Calculated properties

* BAl3N3Sb (space group P3m1): rVV10 average volume per atom 14 A^3/atom
* NaZn2AlTe4 (space group #121): PET-OMat-S (machine-learned potential) average volume per atom 32 A^3/atom
* Ti2Cr (space group #63), under an applied pressure of 2 GPa: DFT (r2SCAN) average volume per atom 15 A^3/atom
* MgYSn2 (space group #139): PET-OMat-S (machine-learned potential) average volume per atom 25 A^3/atom
* La3ZnN3 (space group #123): PET-OMat-S (machine-learned potential) average volume per atom 18 A^3/atom
* W2Mo2Ir3Pt (space group #35): DFT-PBEsol average volume per atom 15 A^3/atom
* YAuO2 (space group #166): DFT-PBEsol average volume per atom 16 A^3/atom
* NaAlAsH (space group P63mc), at 12 GPa: PET-MAD-S 1.6 (machine-learned potential) average volume per atom 15 A^3/atom
* Cs2K2AuCl3 (space group #123): DFT (LDA) average volume per atom 35 A^3/atom
* calcium fluoride (space group #225): DFT (LDA) average volume per atom 13 A^3/atom; vs measured: volume = 13.59 Å³/atom (diffraction)
* Al2SeSCl2 (space group #6): HSE06+D3 average volume per atom 25 A^3/atom
* Ta3Mo5 (space group #229): mBEEF average volume per atom 16 A^3/atom